Computed values

CrPt2In (P4/mmm), biaxial ε∥ = +1.2%, (001) plane by PBEsol+DMFT → largest local d moment surviving at long times in the paramagnet 4.261 Bohr magnetons, largest instantaneous d-electron local moment 4.357 Bohr magnetons
Cr4ZrSe8 (P-3m1), cell parameters taken from Cr4TiSe8 by hybrid DFT (HSE06) → total magnetic moment per atom 0.90 Bohr magnetons per atom
La3Mn2O7 (I4/mmm) by hybrid DFT (HSE06) (remark: doubtful: it includes the strain energy of another functional's geometry) → formation energy from the elements -2.84 eV per atom
C10H2CuF12O4 (P-1) by r²SCAN+D3(BJ) → length of lattice vector c 11.46 Å, crystal density 2.359 g/cm3, mean nearest-neighbor separation 1.300 Å, shortest center-to-vertex distance in the C coordination polyhedron 1.076 Å, distance from C to its farthest first-shell neighbor 1.539 Å; vs expt.: a = 5.53, b = 6.038, c = 11.266 Å (248 K, X-ray diffraction, on the paper's own axes)
C6HI2N3O6 (C2) by SevenNet-l3i5+D3(BJ) (machine-learned potential) → V/N 14.9 Å3/atom
orthorhombic strontium molybdenum trioxide, +1.6% (001) biaxial strain, out-of-plane dimension fixed by DFT (r2SCAN) → density of states within about 0.4 eV of the Fermi energy 0.397 states/eV per atom, E_strain 8.621 meV/atom, average in-plane stress (tensile positive) 6.659 GPa
Y3NiZn2Al3 (P-62m), under uniaxial strain of -2% in the [0001] direction by vdW-DF3-opt1 → V/N 19.0 Å3/atom
Sr2Ca3Ni2 (C2/m) by optB86b-vdW (remark: doubtful: it includes the strain energy of another functional's geometry) → formation energy from the elements -0.05 eV per atom
ScSiO (R-3m) by PBE0-1/3 → theoretical energy band gap 1.91 eV
VZnHgGa (I4/mmm) by DFT (r2SCAN) → V/N 15.7 Å3/atom
Ba4CoAu (C2/m), cell parameters taken from Ba4PtAu by MACE-MPA-0 (machine-learned potential) → G_Hill 5.14 GPa, Hill Young's modulus EH 12.85 GPa, Poisson's ratio (Voigt–Reuss–Hill average) 0.250, longitudinal sound speed in the polycrystalline material 1.848 km s⁻¹, transverse sound velocity vt of the polycrystalline aggregate 1.067 km s⁻¹, θD^el 96.12 K
C6H2Cl2O4 (P21/c) by r²SCAN+D3(BJ) → theoretical energy band gap 1.16 eV
gadolinium dicarbide (C2/c) by hybrid DFT (HSE06) → V/N 14.6 Å3/atom
Co2Sn (P6_3/mmc), cell parameters taken from Co2Ge by DFT-PBEsol → density of states within about 0.2 eV of the Fermi energy 1.090 states/eV per atom, largest atomic spin magnetic moment 0.000 Bohr magnetons
ScCoNiGe2 (I-4m2) by SevenNet-0 (machine-learned potential) → formation energy from the elements -0.60 eV per atom
RbCrS2O8 (P-3), on the lattice of KCrS2O8 by DFT-PBEsol → mean nearest-neighbor separation 1.636 Å, ⟨dNN⟩ (Rb site, 6-fold coordination) 2.898 Å
CrMnPt6 (P4/mmm) by DFT-PBEsol → V/N 14.4 Å3/atom
TiMoS4 (P-6m2), biaxial ε∥ = -1%, (0001) plane by DFT (r2SCAN) → theoretical energy band gap 0.00 eV
AgHgAl2O4 (P-6m2) by DFT (LDA) → density of states within about 0.2 eV of the Fermi energy 0.416 states/eV per atom
gallium sesquioxide (P6_3/mmc) by DFT-PBEsol → G_Hill 79.43 GPa, Hill Young's modulus EH 210.8 GPa, C11 319.7 GPa, C12 214.6 GPa, C13 110.4 GPa; vs expt.: Ga2O3 (β, C2/m): shear modulus = 88 GPa (single crystal), Young's modulus = 228 GPa (single crystal)
Cr3As2O8 (P-1) by MACE-MPA-0 (machine-learned potential) (remark: not the ground state) → incompressibility 59 GPa
KAgHgS2 (P1) by hybrid DFT (HSE06) (remark: doubtful: it includes the strain energy of another functional's geometry) → configurational energy (C2/m ordering taken as zero) 5.502 meV/atom
C4H8N10O8 (P-1), +1.6% (010) biaxial strain, out-of-plane dimension fixed by HSE06+BSE → ground-state direct-exciton binding energy 2.253 eV, excitation energy of the lowest-lying bright excitonic state 2.144 eV
BaZnSi (P6_3/mmc) by rMS-RPBEl → formation energy from the elements -0.35 eV per atom
MnNi5Fe2 (I4/mmm), biaxial ε∥ = -3%, (001) plane by TM → density of states within about 0.2 eV of the Fermi energy 0.693 states/eV per atom, spin polarization ratio near the Fermi energy -19.91 %, largest atomic spin magnetic moment 3.197 Bohr magnetons
TiMo5NiPt (Pmm2) by SevenNet-0 (machine-learned potential) (remark: without LO-TO splitting) → ω_max(Γ) 301 cm-1
NiWO4 (P2/c), at 2 GPa by DFT-PBEsol → theoretical energy band gap 0.27 eV; vs expt.: NiWO4 (P2/c): optical gap = 3.0 eV (from a Tauc plot that assumes an indirect gap, at room temperature, by optical absorption, on a platelet of compacted powder)
Mo3S2Te4 (P3m1), pressurized to 1.5 GPa by vdW-DF-cx → V/N 22.6 Å3/atom
VCo4Ga3 (P4/mmm) by DFT-PBEsol → formation energy from the elements -0.30 eV per atom
Ca2MnCl6 (R-3) by DFT (LDA) → largest atomic spin magnetic moment 4.252 Bohr magnetons
CaMnPH (P63mc) by DFT (LDA) (remark: not the ground state) → theoretical energy band gap 0.00 eV
Mg4NiO5 (C2/m), spins 120° spiral by hybrid DFT (HSE06) → largest atomic spin magnetic moment 1.700 Bohr magnetons, energy relative to the FM-initialized state 4.348 meV per Ni atom